In experiments on MgTiO3 (R-3) at ambient pressure, the volume is 10.25 Å³/atom (diffraction). With rigid-ion Morse (force field), we obtain for geikielite (MgTiO3) (R-3) (at 10 GPa) a V/N of 10.0 A^3/atom. Calculations on CoNi2Si6 (Immm) (-1.5% biaxial strain parallel to (001)) with PBEsol yield a V/N of 12.5 A^3/atom. Measurements on SiC (3C (zinc blende), F-43m) at ambient pressure find a highest zone-centre phonon of 797.5 cm⁻¹ (292 K, FTIR reflectance). With PBEsol, we obtain for zinc-blende SiC (12 GPa) (remark: without LO-TO splitting) a highest-frequency Γ mode without LO–TO splitting of 834 cm^-1. With PBEsol, we obtain for CoNiGe4 (R-3m) (-1% strain applied along the [0001] axis) a near-Fermi-level density of states (DOS, window half-width ≈ 0.2 eV) of 0.340 states/eV per atom, an E_strain of 0.649 meV/atom and a uniaxial tensile stress (negative in compression) of -1.414 GPa. With rev-vdW-DF2, we obtain for Sr2H2ClBr (P4mm) (+4.5% [110]/[001] shear strain) an E_strain of 3.370 meV/atom and a shear stress τ of 1.171 GPa. Calculations on a nanosheet of ordered As2Se1.5S1.5 (uniaxial strain of +1% parallel to the shortest primitive vector) with PBE0@PBE (remark: doubtful) yield a conduction band minimum below the vacuum level of 3.02 eV. Calculations on MnCoSn2 (Fm-3m) (-2.4% biaxial strain in the (111) plane) with PBEsol (remark: not the ground state) yield a V/N of 14.9 A^3/atom. With LDA, we obtain for AlTaO4 (Pbcn) (-3% biaxial strain in the (100) plane) a calculated smallest valence-to-conduction band gap at the same k-point of 3.394 eV. With r²SCAN+rVV10, we obtain for PbSiP2 (R3m) (remark: doubtful) a hole eff. mass (directional harmonic avg.) of 0.459 m_0. Calculations on GeSi5 (P2/m) (2 GPa) with LDA (remark: doubtful) yield a CBM effective mass of 0.26 m_0. Calculations on SnGeO2S2 (Cmmm) (12 GPa) with PBE yield a unit cell dimension a of 6.411 Å, a cell length b of 8.067 Å, a cell length c of 3.360 Å, a crystallographic density Dx of 5.495 g cm⁻³, a mean nearest-neighbour (NN) spacing of 2.082 Å and a shortest center-to-vertex distance in the Ge coordination polyhedron of 1.938 Å. With r2SCAN, we obtain for TiPdSi2 (P21/m) a near-Fermi-level density of states (DOS, window half-width ≈ 0.2 eV) of 0.286 states/eV per atom. When SrH2 (Pnma) is measured, the volume is 14.93 Å³/atom (293 K, diffraction). With SCAN, we obtain for SrH2 (Fm-3m) a V/N of 16.7 A^3/atom. Calculations on Ba2TiPbO6 (Amm2) (+3.6% biaxial strain in the (100) plane) with PBE yield a calculated smallest valence-to-conduction band gap at the same k-point of 1.517 eV. With r²SCAN+D3(BJ), we obtain for BiI (P63/mmc) (remark: doubtful: it includes the strain energy of another functional's geometry) an energy per atom referenced to the C2/m structure of 850.2 meV/atom. With PBE+SOC, we obtain for A-type Y2O3 (P-3m1) (at 10 GPa) a hole eff. mass (directional harmonic avg.) of 0.886 m_0.